Compound, Space group, lab value, Method, Remark, Result
KCa11Sb6, "I4/mmm, #139", -, r²SCAN+rVV10, -, site magnetic moment (max.) 0.10 μ_B; magnetization 0.00 T; ferromagnetic stabilization energy relative to the lowest competing magnetic order 16 meV per magnetic atom
Ru5Al3, "Im-3m, #229", -, DFT-r2SCAN, -, site magnetic moment (max.) 1.48 μ_B; magnetization 0.00 T; modulus of the electron spin polarization P(EF) 0.00 %; ferromagnetic stabilization energy relative to the lowest competing magnetic order -33 meV per magnetic atom
V19Te16, Pm, -, r²SCAN+rVV10, -, site magnetic moment (max.) 2.22 μ_B; magnetization 0.00 T
GdAg14Cd6GaSn6Te14Se14, P1, -, r²SCAN+rVV10, the magnetic order is undecided, site magnetic moment (max.) 7.00 μ_B; magnetization 0.05 T; ferromagnetic stabilization energy relative to the lowest competing magnetic order 0.0 meV per magnetic atom
CaGdLuO4, "Pnma, #62", -, DFT-r2SCAN, the magnetic order is undecided, site magnetic moment (max.) 6.88 μ_B; magnetization 0.87 T; ferromagnetic stabilization energy relative to the lowest competing magnetic order 0.0 meV per magnetic atom
Cs4Ag21Cd12, "P-3, #147", -, r²SCAN+rVV10, the magnetic order is undecided, site magnetic moment (max.) 0.05 μ_B; magnetization 0.01 T; modulus of the electron spin polarization P(EF) 7 %
MgV2O4, "I41/a, #88", "MgV2O4 (tetragonally distorted spinel, I-4m2): ordered moment 0.47 μB (for V, neutron diffraction)", r²SCAN+U, -, site magnetic moment (max.) 1.51 μ_B; magnetization 0.00 T; ferromagnetic stabilization energy relative to the lowest competing magnetic order -24 meV per magnetic atom
Al2Cr2Se5, "R-3m, #166", -, r²SCAN+rVV10, the magnetic order is undecided, site magnetic moment (max.) 3.54 μ_B; magnetization 0.00 T; modulus of the electron spin polarization P(EF) 0.00 %; ferromagnetic stabilization energy relative to the lowest competing magnetic order -1 meV per magnetic atom
Ca5Te3, P4/nmm, -, r²SCAN+rVV10, -, site magnetic moment (max.) 0.07 μ_B; magnetization 0.00 T; modulus of the electron spin polarization P(EF) 10 %; ferromagnetic stabilization energy relative to the lowest competing magnetic order 32 meV per magnetic atom
Fe2Co, "I4/mmm, #139", "Fe2Co (phase not stated): saturation magnetisation 2.43 T (298 K, saturation induction, approximate composition)", DFT-r2SCAN, -, site magnetic moment (max.) 2.94 μ_B; magnetization 2.51 T; modulus of the electron spin polarization P(EF) 14 %; ferromagnetic stabilization energy relative to the lowest competing magnetic order 279 meV per magnetic atom
BaLaYSnOS, "Cmcm, #63", -, r²SCAN+rVV10, the magnetic order is undecided, site magnetic moment (max.) 0.11 μ_B; magnetization 0.04 T; modulus of the electron spin polarization P(EF) 5 %
NaO2, "Pnma, #62", -, DFT-r2SCAN, -, site magnetic moment (max.) 0.31 μ_B; magnetization 0.00 T; ferromagnetic stabilization energy relative to the lowest competing magnetic order -9 meV per magnetic atom
NiV2O6, "P-1, #2", -, DFT-r2SCAN, -, site magnetic moment (max.) 1.58 μ_B; magnetization 0.00 T; ferromagnetic stabilization energy relative to the lowest competing magnetic order -1 meV per magnetic atom
U4Ru7Ge6, Im-3m, -, DFT-r2SCAN, -, site magnetic moment (max.) 1.87 μ_B; magnetization 0.27 T; modulus of the electron spin polarization P(EF) 60 %; ferromagnetic stabilization energy relative to the lowest competing magnetic order 25 meV per magnetic atom
CuIn2Al2F15, "P21/c, #14", -, r²SCAN+rVV10, -, site magnetic moment (max.) 1.17 μ_B; magnetization 0.00 T; ferromagnetic stabilization energy relative to the lowest competing magnetic order -127 meV per magnetic atom
KCr27S42, "P-3, #147", -, DFT-r2SCAN, the magnetic order is undecided, site magnetic moment (max.) 2.77 μ_B; magnetization 0.47 T; modulus of the electron spin polarization P(EF) 100 %; ferromagnetic stabilization energy relative to the lowest competing magnetic order -5 meV per magnetic atom
LaCo2As2, "I4/mmm, #139", "net moment 0.176 μB/atom (with 1.98 Co atoms per formula unit, at 10 K, from the magnetisation in a field, on a polycrystal)", DFT-r2SCAN, -, site magnetic moment (max.) 1.03 μ_B; magnetization 0.27 T; modulus of the electron spin polarization P(EF) 4 %; ferromagnetic stabilization energy relative to the lowest competing magnetic order 5 meV per magnetic atom
Co2IrP3I5F9, "C2, #5", -, DFT-r2SCAN, -, site magnetic moment (max.) 2.42 μ_B; magnetization 0.00 T; ferromagnetic stabilization energy relative to the lowest competing magnetic order -58 meV per magnetic atom
Ag2MoO5, P-1, -, r²SCAN+U, -, site magnetic moment (max.) 0.29 μ_B; magnetization 0.00 T; ferromagnetic stabilization energy relative to the lowest competing magnetic order -11 meV per magnetic atom
Al3CrO6, "R3, #146", -, DFT-r2SCAN, -, site magnetic moment (max.) 2.40 μ_B; magnetization 0.00 T; ferromagnetic stabilization energy relative to the lowest competing magnetic order -2 meV per magnetic atom
Li2CaGd4Mg4Si4O16F8, I4122, -, DFT-HSE06, the magnetic order is undecided, site magnetic moment (max.) 6.89 μ_B; magnetization 0.00 T; ferromagnetic stabilization energy relative to the lowest competing magnetic order 0.0 meV per magnetic atom
AgAlCr4Te8, "F-43m, #216", -, DFT-PBEsol, -, site magnetic moment (max.) 2.89 μ_B; magnetization 0.00 T; ferromagnetic stabilization energy relative to the lowest competing magnetic order -1 meV per magnetic atom
FeB3, Pmm2, -, DFT-r2SCAN, -, site magnetic moment (max.) 0.58 μ_B; magnetization 0.05 T; modulus of the electron spin polarization P(EF) 3 %; ferromagnetic stabilization energy relative to the lowest competing magnetic order -19 meV per magnetic atom
CaRu2O6, "P-31m, #162", -, DFT-r2SCAN, -, site magnetic moment (max.) 1.43 μ_B; magnetization 0.00 T; ferromagnetic stabilization energy relative to the lowest competing magnetic order -159 meV per magnetic atom